According to GGA-PBEsol, Pd3S2 [R32] has a bulk resistivity at room temperature of 28.3 micro-ohm cm.

At the r²SCAN level, TiAl2 [Cmcm] shows a bulk resistivity at room temperature of 34.0 micro-ohm cm.

At the r²SCAN level, CaZnAl6 [P4/mmm] shows a bulk resistivity at room temperature of 27.2 micro-ohm cm.

According to r²SCAN, ScIrPtSn [I-4m2] (remark: doubtful) has a bulk resistivity at room temperature of 28.3 micro-ohm cm.

According to GGA-PBEsol, Ti2NiGa [P4/mmm] has a bulk resistivity at room temperature of 27.1 micro-ohm cm.

According to GGA-PBEsol, Ta2Pd [I4/mcm] has a bulk resistivity at room temperature of 76.0 micro-ohm cm.

At the GGA-PBEsol level, BaRh6Si4 [P-6m2] shows a bulk resistivity at room temperature of 29.5 micro-ohm cm.

At the GGA-PBEsol level, ScPd2Ag [P4/mmm] (on the lattice of ScPd2Cu) shows a bulk resistivity at room temperature of 10.3 micro-ohm cm.

According to r²SCAN, ScHfRuCo [F-43m] has a bulk resistivity at room temperature of 6.4 micro-ohm cm.

At the GGA-PBEsol level, V6WMo [P4/mmm] shows a bulk resistivity at room temperature of 14.0 micro-ohm cm.

At the r²SCAN level, TiWInC [P63mc] shows a bulk resistivity at room temperature of 26.2 micro-ohm cm.

According to GGA-PBEsol, YZr3Al8 [R3m] (remark: doubtful) has a bulk resistivity at room temperature of 35.4 micro-ohm cm.

According to GGA-PBEsol, HfTi2N [Cmmm] has a bulk resistivity at room temperature of 18.0 micro-ohm cm.

According to r²SCAN, Ru4RhPt [P-6m2] has a bulk resistivity at room temperature of 12.7 micro-ohm cm.

At the GGA-PBEsol level, Ga2InSb2 [P-3m1] shows a bulk resistivity at room temperature of 34.7 micro-ohm cm.

According to GGA-PBEsol, V2Cu [Fmmm] has a bulk resistivity at room temperature of 18.5 micro-ohm cm.

According to r²SCAN, WTi5C4Si2 [P3m1] has a bulk resistivity at room temperature of 26.9 micro-ohm cm.

At the r²SCAN level, Ti4GaO2S [P-6m2] (remark: doubtful) shows a bulk resistivity at room temperature of 158.8 micro-ohm cm.

According to GGA-PBEsol, ZrNiSn [P6_3mc] (remark: doubtful) has a bulk resistivity at room temperature of 40.3 micro-ohm cm.

According to r²SCAN, Ti3W2Al [P4/mmm] has a bulk resistivity at room temperature of 28.3 micro-ohm cm.

At the GGA-PBEsol level, PtAl6Ge2 [P-62m] shows a bulk resistivity at room temperature of 24.1 micro-ohm cm.

According to r²SCAN, MgPtPdAu [Pmmm] has a bulk resistivity at room temperature of 7.2 micro-ohm cm.

According to GGA-PBEsol, WNi3Ga2 [P4/mmm] has a bulk resistivity at room temperature of 14.5 micro-ohm cm.

At the GGA-PBEsol level, Sc2TiRh3 [P4/mmm] shows a bulk resistivity at room temperature of 24.7 micro-ohm cm.

At the r²SCAN level, Sc3AuZn3Si2 [P-62m] shows a bulk resistivity at room temperature of 23.8 micro-ohm cm.

According to GGA-PBEsol, D022 NbGa3 (-0.8% uniaxial strain along [001]) has a bulk resistivity at room temperature of 23.9 micro-ohm cm.

According to r²SCAN, LaCuP [P6_3/mmc] (on the lattice of LaRhP) has a bulk resistivity at room temperature of 67.7 micro-ohm cm.

According to GGA-PBEsol, Ti2VC3 [P-3m1] has a bulk resistivity at room temperature of 27.6 micro-ohm cm.

At the r²SCAN level, V2MoCu [P4/nmm] shows a bulk resistivity at room temperature of 23.7 micro-ohm cm.

According to GGA-PBEsol, La3PdAl3Si2 [P-62m] has a bulk resistivity at room temperature of 93.1 micro-ohm cm.

At the r²SCAN level, NiSi2 [Fm-3m] (-1% biaxial strain in the (001) plane) shows a bulk resistivity at room temperature of 11.4 micro-ohm cm. Measurements on unstrained NiSi2 (Fm-3m) find a resistivity of 50 μΩ cm (295 K).

According to r²SCAN, Ca2CuZn3 [R-3m] has a bulk resistivity at room temperature of 16.3 micro-ohm cm.